First-principles data

## ordered Sn0.6Ge0.2Si0.2 (space group R3m, No. 160)
SevenNet-l3i5 (machine-learned potential) results
remark: without LO-TO splitting
top zone-centre optical mode: 318 cm^-1

## KLiZrF6 (space group P312)
DFT-PBEsol results
remark: without LO-TO splitting
top zone-centre optical mode: 569 cm^-1

## Al2Ga2In3P7 (space group R3m, No. 160)
DFT-PBEsol results
remark: without LO-TO splitting
top zone-centre optical mode: 454 cm^-1

## BaCuInZn (space group R3m, No. 160)
DFT-r2SCAN results
remark: without LO-TO splitting
top zone-centre optical mode: 171 cm^-1

## O6RuSrTe (space group P312, No. 149)
DFT-r2SCAN results
remark: without LO-TO splitting
top zone-centre optical mode: 672 cm^-1

## CoKO2 (space group P4/nmm, No. 129)
MACE-MPA-0+D3(BJ) (machine-learned potential) results
remark: not the ground state; without LO-TO splitting
top zone-centre optical mode: 709 cm^-1

## CaIr4Y (space group F-43m, No. 216), under biaxial strain of +3% in the (001) plane, other dimensions fixed
HISS results
remark: doubtful: this method may have relaxed the cell to another structure than the given one; without LO-TO splitting
top zone-centre optical mode: 222 cm^-1

## vacancy-ordered double perovskite cesium hexachlorostannate(IV) (space group Fm-3m, No. 225)
DFT-r2SCAN results
remark: without LO-TO splitting
top zone-centre optical mode: 299 cm^-1
experimental value: highest zone-centre phonon 308 cm⁻¹ (vacancy-ordered double perovskite, powder, Raman spectroscopy)

## LaFe2Ge2 (space group I4/mmm), +1.6% uniaxial strain along [100], other dimensions held
DFT-HSE06 results
remark: without LO-TO splitting
top zone-centre optical mode: 332 cm^-1

## Al2As3In3P2 (space group R3m, No. 160)
DFT-r2SCAN results
remark: without LO-TO splitting
top zone-centre optical mode: 434 cm^-1

## GaHf2Sb3 (space group P-4m2, No. 115), under 4.5 GPa pressure
DFT-r2SCAN results
remark: without LO-TO splitting
top zone-centre optical mode: 210 cm^-1

## NbRh2Hg (space group I4/mmm), +1% biaxial strain in the (001) plane
SevenNet-l3i5 (machine-learned potential) results
remark: doubtful: it relaxed to a cell whose proportions differ from the given one's by over 8%; without LO-TO splitting
top zone-centre optical mode: 162 cm^-1

## CuLa2Pd (space group Amm2, No. 38)
DFT-r2SCAN results
remark: without LO-TO splitting
top zone-centre optical mode: 121 cm^-1

## Rb4AuBr3 (space group Cmmm), on the lattice of Cs4AuBr3
DFT-r2SCAN results
remark: without LO-TO splitting
top zone-centre optical mode: 76 cm^-1

## CuH6IrK2 (space group P-3m1, No. 164), +1% (0001) biaxial strain
MACE-MPA-0+D3(BJ) (machine-learned potential) results
remark: without LO-TO splitting
top zone-centre optical mode: 1896 cm^-1

## Ag2Cu2SbSn (space group P4mm, No. 99)
DFT-r2SCAN results
remark: without LO-TO splitting
top zone-centre optical mode: 179 cm^-1

## Ga3LaZn (space group I-4m2, No. 119)
DFT-PBEsol results
remark: without LO-TO splitting
top zone-centre optical mode: 243 cm^-1

## SnCl2 (tin dichloride) (space group C2/m, No. 12), under biaxial strain of +2.4% in the (100) plane, other dimensions fixed
DFT (LDA) results
remark: without LO-TO splitting
top zone-centre optical mode: 232 cm^-1

## AsGaIn2N2 (space group P3m1, No. 156)
MACE-MPA-0 (machine-learned potential) results
remark: without LO-TO splitting
top zone-centre optical mode: 535 cm^-1

## Ca2LaY (space group P4mm, No. 99)
PET-OMat-S (machine-learned potential) results
remark: without LO-TO splitting
top zone-centre optical mode: 155 cm^-1

## ordered Hf0.5Zr0.5Cu (space group P4mm, No. 99)
MACE-MPA-0 (machine-learned potential) results
remark: without LO-TO splitting
top zone-centre optical mode: 171 cm^-1

## CaPt3SrZn (space group R3m, No. 160), under 5 GPa pressure
PET-OMAD-S (machine-learned potential) results
remark: without LO-TO splitting
top zone-centre optical mode: 250 cm^-1

## SrCaPt2Ge6 (space group Amm2), on the lattice of BaSrPt2Ge6
DFT-PBEsol results
remark: without LO-TO splitting
top zone-centre optical mode: 236 cm^-1

## S (elemental sulfur) (space group C2/m, No. 12)
BEEF-vdW results
remark: without LO-TO splitting
top zone-centre optical mode: 715 cm^-1
experimental value: S (Fddd): highest zone-centre phonon 477 cm⁻¹ (the highest of the modes with A_g symmetry, below 20 K, by vibrational spectroscopy)

## CdS4Te2Zn5 (space group P3m1, No. 156)
DFT-r2SCAN results
remark: without LO-TO splitting
top zone-centre optical mode: 331 cm^-1

## BLu2 (space group Fm-3m, No. 225)
SevenNet-l3i5 (machine-learned potential) results
remark: without LO-TO splitting
top zone-centre optical mode: 271 cm^-1

## Al4InN2P3 (space group R3m, No. 160)
DFT (LDA) results
remark: without LO-TO splitting
top zone-centre optical mode: 713 cm^-1

## Sc2RhZn3 (space group R-3m)
DFT-PBEsol results
remark: without LO-TO splitting
top zone-centre optical mode: 299 cm^-1

## MgRhZnZr (space group F-43m, No. 216)
DFT-PBEsol results
remark: without LO-TO splitting
top zone-centre optical mode: 274 cm^-1

## NbW3 (space group P42/mmc, No. 131)
DFT-HSE06 results
remark: without LO-TO splitting
top zone-centre optical mode: 295 cm^-1

## epsilon-Cu3Sn (space group Pmmn, No. 59), -3.6% (010) biaxial strain
HISS results
remark: without LO-TO splitting
top zone-centre optical mode: 232 cm^-1

## CuGdOSe (space group P4/nmm, No. 129), uniaxial strain ∥ [100]: +0.75%
DFT-r2SCAN results
remark: without LO-TO splitting
top zone-centre optical mode: 500 cm^-1